Q: What does vdW-DF3-opt1 give for Hf4AlSiC2 (P-6m2) (on the lattice of Ti4AlSiC2)?
A: The calculated band gap is 0.00 eV.

Q: What does hybrid DFT (HSE06) give for GaW₂P (No. 99) (in the W₂SiP lattice)?
A: The calculated band gap is 0.00 eV.

Task: estimate the DFT-PBEsol result for tetragonal lanthanum orthovanadate (No. 141) (uniaxial strain ε = +2% along [001]).
Answer: calculated band gap 2.92 eV
In experiments on unstrained LaVO4 (monoclinic monazite, P21/c), the band gap is 3.5 eV (powder).

Q: What does rev-vdW-DF2 give for GaNb₂PbSb₂ (No. 115)?
A: The calculated band gap is 0.00 eV.

Task: estimate the SG4 result for tetragonal scheelite bismuth vanadium tetraoxide (No. 88).
Answer: calculated band gap 2.06 eV

Task: estimate the DFT-PBEsol result for MgO2 (Pa-3) (-3% biaxial strain in the (001) plane).
Answer: calculated band gap 3.89 eV
As measured, MgO2 (Pa-3) has an optical gap of 4.41 eV (nanostructure, UV-Vis absorption).

Q: What does TASK give for ordered GaP₀.₆As₀.₄ (No. 119)?
A: The calculated band gap is 2.17 eV.
In the lab, GaP0.6As0.4 (alloy, F-43m) shows a band gap of 2.1 eV (300 K).

Q: What does TM give for half-Heusler PdYSb?
A: The calculated band gap is 0.17 eV.